Simulation summary

LaAu in Pnma; r2SCAN, with independent particles; imaginary refractive index k of the film at 193 nm: 1.82; film refractive index at 193 nm: 1.61
LaBe13 in Fm-3c; DFT (r2SCAN); formation energy: -0.14 eV atom⁻¹
beta-Sn in I41/amd; the Boltzmann equation for a metal (on r2SCAN's electron-phonon coupling, with PBEsol's spin-orbit correction); electron λ_mfp (300 K, r2SCAN, any SOC correction applied): 8.6 nm; electron-phonon resistivity ρe-ph at T = 300 K: 11.26 micro-ohm cm; 300 K resistivity of 8-nm-wide square nanowires from r2SCAN, corrected for spin-orbit interaction where applicable: 13.9 micro-ohm cm; electron transport relaxation time τtr at 300 K (Drude model, r2SCAN, incl. any SOC correction): 5.5 fs; resistivity along the most resistive direction divided by that along the least resistive (r²SCAN, any spin-orbit correction included): 1.68; phonon-limited resistivity at 300 K along the most conductive direction (r2SCAN, with any spin-orbit correction): 9.74 micro-ohm cm [expt.: resistivity = 11.5 μΩ cm (body-centred tetragonal, 298 K)]
Sr2GaTaO6 in I4/m; DFT (r2SCAN); crystal density: 7.05 g cm⁻³; energy relative to the most stable decomposition products: -36 meV/atom; atomization energy per atom: 6.17 eV atom⁻¹
Bi1 Br1 O2 Sr1 in Cmcm; HSE06+D3; magnetization M: 0.00 μB per atom
Cd2Ge2As3P in C2; DFT (r2SCAN); average volume per atom: 24.5 Å3/atom
Mn3 Ta5 in P4/mmm, (110) face, no spin; DFT (r2SCAN); surface energy: 3.08 J m-2
Ca6 O8 Sn1 in Fm-3m; an independent-particle absorption spectrum (r2SCAN, shifted to HSE06's gap); calculated energy of the absorption threshold above the fundamental gap: 0.04 eV; birefringence Δn at 589 nm: 0.000; n(589 nm): 1.82
rock-salt magnesium sulfide; an independent-particle absorption spectrum (r2SCAN+rVV10, shifted to G0W0's gap) (remark: by direct transitions alone, 0.96 eV above the indirect gap); threshold energy hν for an absorption coefficient of 1 per micron: 5.74 eV
Be1 C2 Lu2 in I4/mmm; r2SCAN, quasi-harmonic to first order; average linear CTE at 300 K (r2SCAN): 6.69 ×10⁻⁶ K⁻¹; r²SCAN mean coefficient of linear thermal expansion (CLTE) between 300 and 1000 K: 7.9 ×10⁻⁶ K⁻¹; Grüneisen γ (300 K, r²SCAN): 1.03; r2SCAN thermal pressure coefficient at 300 K: 2.33 MPa/K
NaSr3IrO6 in R-3c, (01-12) surface; DFT (r2SCAN); surface energy: 1.13 J m-2
Gd3CuO6 in P-1, temperature: 300; r2SCAN+U; four-phonon contribution to the total scattering rate of heat-carrying phonons at 300 K (BTE, r2SCAN+U): 17.6 %; Λ50 (r2SCAN+U phonon BTE, 300 K): 16.5 nm
Cu1 Mn1 Pt6 in Fm-3m, (111) face; DFT (r2SCAN); surface energy: 1.66 J m-2
Ag1 Ga1 Te3 Zn1 in I-42d; hybrid DFT (HSE06); calculated VBM–CBM gap: 1.40 eV
CdSiP₂ (cadmium silicon phosphide) in I-42d, temperature: 300, grain: 1; DFT (r2SCAN); lattice thermal conductivity along [001] at 300 K obtained by solving the BTE with r2SCAN force constants: 12.22 W/m·K [expt.: thermal conductivity = 13.6 W/(m K) (295 K)]
Al2 O7 Si2 in C2/m; hybrid DFT (HSE06) (remark: without LO-TO splitting); highest optical phonon frequency at Γ: 1270 cm-1